K4Na2AsBi (P-6m2)
functional: PBEsol
a: 5.502 Å
cell parameter along the c axis: 10.74 Å
mass density: 2.869 g/cm3
⟨d$_{NN}$⟩: 3.307 Å

ordered Ga$_{0.625}$Al$_{0.375}$Bi (R3m)
functional: PET-OMAD-S (machine-learned potential)
c$_{44}$: 15.63 GPa
Hill-averaged Poisson ratio: 0.303
longitudinal wave velocity of the polycrystalline aggregate: 3.069 km/s
transverse acoustic velocity v$_T$ in polycrystalline form: 1.630 km/s
elastic Debye temperature θ$_D$: 171.2 K

Al$_2$C$_3$Ti$_5$ MAX phase, uniaxial [11-20] strain of -1%
functional: PET-OMAD-S (machine-learned potential)
E(ε) − E(0): 1.107 meV/atom
longitudinal stress in uniaxial tension (+) or compression (−): -2.739 GPa

ordered PbSr$_{0.5}$Ca$_{0.5}$S$_2$ (P2/m)
functional: r2SCAN
atomic volume: 26 Å³/atom

ordered Ga$_{0.4}$Al$_{0.6}$P (R3m), uniaxial [11-20] strain of +3.6%
functional: r2SCAN
m$_e$*: 0.36 mₑ

CeMgP$_2$Ru$_2$ (P-3m1)
functional: r2SCAN
formation energy from the elements: -0.8 eV/atom

Al$_2$Ga$_4$N$_5$P (Cm)
functional: TASK
computed band gap: 1.0 eV

CdCu$_2$Se$_2$SiTe$_2$ (Fmm2), biaxial ε$_∥$ = -1.5%, (100) plane
functional: HSE06
computed band gap: 1.2 eV

SnO (I4/m), -1.2% biaxial strain in the (100) plane
functional: rev-vdW-DF2
atomic volume: 21 Å³/atom
measured: unstrained SnO (P4/nmm): volume 17.48 Å³/atom (diffraction)

SmSb2O4Cl (P4/mmm)
functional: r2SCAN
atomic volume: 16 Å³/atom

NaMnSi2O6 (C2/c), spins ferromagnetic
functional: BLYP
computed band gap: 0.6 eV

BI$_3$ (P6$_3$/m), 8 GPa
functional: optB86b-vdW
m$_e$*: 0.62 mₑ